Simulation summary

When As1 In2 O8 V1 in #38 is calculated with r2SCAN, harmonic, the r2SCAN-calculated lowest optical vibrational frequency at Γ (minus sign for imaginary modes) is 103 1/cm, the ω_max(Γ) (r2SCAN, no LO-TO splitting) is 936 1/cm, the r2SCAN frequency of the softest cell-doubling mode (imaginary shown as negative) is 60 1/cm, the softest unstable phonon frequency calculated with the r2SCAN functional (negative, or 0 if there is none) is 0 1/cm, the r²SCAN maximum phonon frequency ω_max is 985 1/cm and the phonon DOS centroid (r2SCAN) is 395 1/cm.

We ran r²SCAN on Al1 Bi4 Mn4 in #87 (element: Li) and found that its average binding energy E_b of Li inserted into the lattice voids is 0.62 eV, its average Li intercalation voltage is 0.62 V, its volumetric strain ΔV/V_0 due to filling with Li is 30.5 %, its lithium uptake in atoms per formula unit is 4 and its energy of the Li-filled structure relative to competing phases is 160 meV/atom.

We ran r2SCAN+rVV10 on Ir4 K1 Na1 Si4 Zn2 in #51 and found that its shear modulus is 41 GPa and its tensile modulus is 99 GPa.

When Hg2NiF6 in P-3 is calculated with r2SCAN+U+rVV10, the atomic volume is 12 Å³ per atom.

We ran r2SCAN+rVV10 on ordered Mg0.75Hg0.25Se in #215 and found that its computed band gap is 1.8 eV.

We ran HSE06, of the electrons alone, at long wavelengths on Al2 Lu1 O6 Sc1 in #11 and found that its linear birefringence is 0.035 and its index of refraction (n) is 1.941.

We ran r²SCAN on Mg3 O12 S2 Se1(120) surface in #62 (remark: perhaps lowered by a distortion) and found that its surface energy γ is 0.8 J m-2.

When Bi1 O3 Y1 in #161 is calculated with r²SCAN, the shear modulus is 27 GPa and the tensile modulus is 68 GPa.

When Bi1 C1 Nb2 in #164 is calculated with r²SCAN, the magnetic moment is 0.0 μB/atom.

We ran r²SCAN on B2 C1 Ni2 Sr1(110) surface in #139 (without spin polarization) and found that its E_vac − E_F is 3.3 eV.

When Cs2P2S6 in Immm is calculated with r²SCAN, the shear modulus is 5 GPa and the tensile modulus is 13 GPa.

When Mo5 O8 Rb1 in #12 is calculated with r2SCAN+U, the shear modulus is 41 GPa and the tensile modulus is 107 GPa.

We ran r²SCAN on Mg1 Mo1 O4 in #2 and found that its atomic volume is 13 Å³ per atom. Experimentally, Mg1 Mo1 O4 (C2/m) has a volume of 13.23 Å³/atom (293 K, diffraction).

When Al3 Mg1 Na1 O12 Si2 Ti1 in #5 is calculated with r²SCAN, the ρ is 3.14 g/cm^3, the decomposition energy ΔE_d (compound minus competing phases) is 27 meV/atom and the cohesion energy is 6.20 eV/atom.

When the (112) surface of W4Mo in I4/mmm is calculated with r²SCAN, the E_vac − E_F is 4.4 eV.

When Bi2 S1(001) surface in #10 is calculated with r2SCAN+rVV10, the IP is 4.9 eV.